Simulation summary

r2SCAN+rVV10 predicts that LiOsP (P4/nmm) has a volume of 15.3 Å³/atom.
DFT-r2SCAN gives LaCu5 (Cmcm) a volume of 15.8 Å³/atom.
r2SCAN+D4 gives ThPBr (R-3m) a density of 6.10 g/cm³ and an energy above competing phases of 169 meV/atom.
DFT-r2SCAN gives Pt2CuZn (Fm-3m) a volume of 13.7 Å³/atom.
r2SCAN+rVV10 gives Tl2CuScCl6 (R3) a net magnetic moment of 0.00 μB/atom.
HSE (33% exact exchange) defect energies in mass action predicts that GaAs with 5% GaP, doped with 10^16 cm⁻³ Zn, grown at 700 °C with anion share 0.89 and 10^−2 bar of hydrogen, annealed at 500 °C has a supersaturation of -1.23 eV.
DFT-r2SCAN gives Mg2Au (Pnma) a volume of 19.0 Å³/atom. Measurements on it find a volume of 19.01 Å³/atom (diffraction).
r2SCAN+rVV10 predicts that the (110) facet of TlPb2O2Br (P4mm) has a semilocal electron affinity of 3.00 eV and a semilocal ionisation energy of 4.49 eV.
r2SCAN+rVV10 predicts that W2O2Se5 (C2/c) has a formation energy of -0.70 eV/atom.
B3LYP-D3(BJ) saddle energies with OrbMol vibrations in transition-state theory and a hole-coating simulation gives Ge(tBu)Cl2(NMe2), 200 °C a log10 of the exposure that coats the hole, in Pa·s of 2.82 and a log10 of the slower surface's coated share of -1.70.
DFT-r2SCAN gives cesium hexafluoroplatinate(IV) (Fm-3m) a density of 5.18 g/cm³, an energy above competing phases of -70 meV/atom and a cohesive energy of 3.75 eV/atom.
r2SCAN+rVV10 gives the (10-17) surface of Sn4As3 (R-3m) a work function of 4.23 eV.